| formula | symmetry | case | method | remark | result | measured |
|---|---|---|---|---|---|---|
| In₄Mg₅Pd₄ | #2 | neutral magnesium on the indium site, 26-atom cell, chemical potentials of the pure elements | DFT-HSE06 | doubtful: it includes the strain energy of another functional's geometry | formation energy -0.3 eV | - |
| Cd₂HfO₆Sn | #146 | indium substitutional on tin, substituted fraction x = 1/4 | optPBE-vdW | doubtful: the moment doesn't fit the electron count, so bands are partly filled on this k-mesh | net spin moment of the cell 0.810 μB; largest spin moment on one atom 0.048 μB | - |
| Bi₂GaHf₃Zr₃ | #189 | - | DFT-HSE06 | - | volume 22 Å³ per atom | - |
| C₂FeSc₂ | #12 | ruthenium substitutional on iron, substituted fraction x = 1/6 | BEEF-vdW | - | density of states within about 0.4 eV of the Fermi level 0.570 states/eV per atom; spin polarisation near the Fermi level 5.43 %; net spin moment of the cell 2.75 μB; largest spin moment on one atom 0.889 μB | - |
| M-type GdTaO4 | C2/c | Hf substituting for Gd, 1 in 4 | DFT-PBEsol | - | net spin moment of the cell 20.04 μB; largest spin moment on one atom 6.800 μB | - |
| Al₄O₁₂Ti₂Zr | #148 | - | MS1 | doubtful: it includes the strain energy of another functional's geometry | formation energy -3.2 eV per atom | - |
| Bi₃Ge₂O₁₀Sb | #1 | - | DFT-r2SCAN | - | formation energy -1.6 eV per atom | - |
| Ba₂PdPt₃Zn₄ | #115 | neutral hydrogen interstitial, 30-atom cell, chemical potentials of the pure elements | SevenNet-l3i5 (machine-learned potential) | - | formation energy 0.0 eV | - |
| anatase TiO2 | I41/amd | (101) surface, 3.5 Å film | DFT-r2SCAN | - | ionization potential 8.2 eV | ionisation energy 8.07 eV ((101) face, photoelectron spectroscopy) |
| Ir₃NiSi₂ | #115 | neutral iridium on the silicon site, supercell of 24 atoms | r2SCAN+rVV10 | - | density of states within about 0.4 eV of the Fermi level 0.600 states/eV per atom | - |
| AsBa₂GePt₆ | #166 | - | r2SCAN+SOC | - | density of states within about 0.2 eV of the Fermi level 0.408 states/eV per atom | - |
| Br₃FrMn | #194 | - | DFT-r2SCAN | not the ground state | formation energy -1.7 eV per atom | - |